First-principles data

| crystal | symmetry | case | expt. | theory | V/N [Å³ per atom] |
|---|---|---|---|---|---|
| CdPb$_{3}$Te$_{4}$ | Pmm2 | - | - | PET-OMat-S (machine-learned potential) | 34.6 |
| Sc$_{2}$S | P4/nmm | under biaxial strain of +1.5% in the (100) plane | - | PET-OMat-S (machine-learned potential) | 21.2 |
| TaPO$_{5}$ | P4/nmm | at 10 gigapascals | TaPO5 (P21/c) at ambient pressure: volume = 14.08 Å³/atom (diffraction) | r2SCAN meta-GGA | 11.2 |
| CuAu-ordered copper indium sulfide | - | - | CuInS2 (I-42d): volume = 21.04 Å³/atom (diffraction) | vdW-DF2 | 23.8 |
| NbPtZn | P$\bar{6}$m2 | - | - | DFT (PBEsol) | 15.1 |
| Li$_{2}$RbH$_{3}$ | #139 | - | - | r2SCAN meta-GGA | 13.3 |
| Mo$_{6}$PtCu | Pm$\bar{3}$ | - | - | EAM (force field) | 15.7 |
| ZrRh$_{2}$Zn | Fm$\bar{3}$m | - | - | rMS-RPBEl | 15.4 |
| BaSrBiAsO$_{6}$ | R3 | - | - | r2SCAN meta-GGA | 14.1 |
| MgBe$_{2}$S$_{3}$ | Cc | - | - | r2SCAN meta-GGA | 16.9 |
| CrTaF$_{6}$ | Fm$\bar{3}$m | - | - | PET-OMat-S (machine-learned potential) | 17.5 |
| Pt$_{2}$Ni$_{2}$CuRu$_{3}$ | Fmmm | under biaxial strain of -2% in the (001) plane | - | r2SCAN meta-GGA | 12.9 |